DFT results

When ScGeNO$_{2}$ [Imma, no. 74] is calculated with DFT-r2SCAN, the mean atomic volume is 10.1 Å3/atom. We ran WC on rock-salt muriate of potash and found that its bulk modulus B$_{0}$ is 17 GPa. Experimentally, it has a bulk modulus of 18.2 GPa (298 K, adiabatic). When Nb2WS4Te2 [P3m1] is calculated with PBEsol+DMFT, the maximum PM-phase persistent d-shell moment is 0.269 Bohr magnetons, the largest unscreened (instantaneous) d-shell local moment is 1.693 Bohr magnetons and the QP mass enhancement is 1.147. When Ge$_{3}$Si$_{4}$C$_{3}$ [R3m, no. 160] (under uniaxial strain of +3% in the [11-20] direction) is calculated with DFT-r2SCAN, the average lateral strain is -0.521 %. We ran EAM (force field) on W (wolfram) [Fd-3m, no. 227] and found that its mean atomic volume is 16.9 Å3/atom. In experiments on W (Im-3m), the volume is 15.85 Å³/atom (298 K, diffraction). When Mo$_{4}$Au [Fmmm, no. 69] is calculated with EAM (force field), the bulk modulus B$_{0}$ is 214 GPa. We ran AM05 on Hg3Zn2Te5 [Cm] and found that its mean atomic volume is 31.5 Å3/atom. We ran PET-OMat-S+D3(BJ) (machine-learned potential) on C10H6Se2 [P-1] (+1% biaxial strain in the (001) plane) and found that its mean atomic volume is 12.0 Å3/atom. Measurements on unstrained C10H6Se2 (P-1) find a volume of 12.25 Å³/atom (298 K, diffraction). We ran DFT-HSE06 on HgFeRh4Al2 [P4/mmm] and found that its net spin moment is 0.59 μB per atom. When SnHfO$_{4}$ [Cc, no. 9] is calculated with DFT (LDA), the mean atomic volume is 28.8 Å3/atom. We ran PET-OMat-S (machine-learned potential) on Ag$_{2}$CdPbS$_{3}$Te [Cm, no. 8] and found that its mean atomic volume is 28.1 Å3/atom. When U$_{2}$RuGa$_{8}$ [P4/mmm, no. 123] (under uniaxial strain of +0.8% in the [001] direction) is calculated with DFT (LDA) (remark: not the ground state; doubtful), the largest on-site spin moment is 0.916 Bohr magnetons, the ΔE vs. the undeformed cell is 0.536 meV per atom and the uniaxial stress (+ tensile, − compressive) is 1.052 GPa. When Cd$_{5}$Zn$_{2}$Se$_{2}$Te$_{5}$ [R3m, no. 160] is calculated with DFT-r2SCAN, the unit-cell edge length a is 4.457 angstrom, the c lattice constant is 76.92 angstrom, the calculated density is 5.606 g cm⁻³, the average distance from each atom to its closest neighbor is 2.702 angstrom, the distance from selenium to the closest atom in its first coordination shell is 2.646 angstrom and the longest Se bond length in the first coordination shell is 2.698 angstrom. When MoReS$_{4}$ [P2$_{1}$/m, no. 11] (under an applied pressure of 8 GPa) is calculated with DFT (LDA), the average DOS within approximately ±0.4 eV of the Fermi level is 0.300 states/eV per atom. When Mn$_{6}$PtAl [Pm-3, no. 200] is calculated with r2SCAN+SOC, the net spin moment is 2.83 μB per atom. We ran DFT-PBEsol on BeZn3Se4 [P-43m] and found that its effective mass of electrons is 0.13 m_e.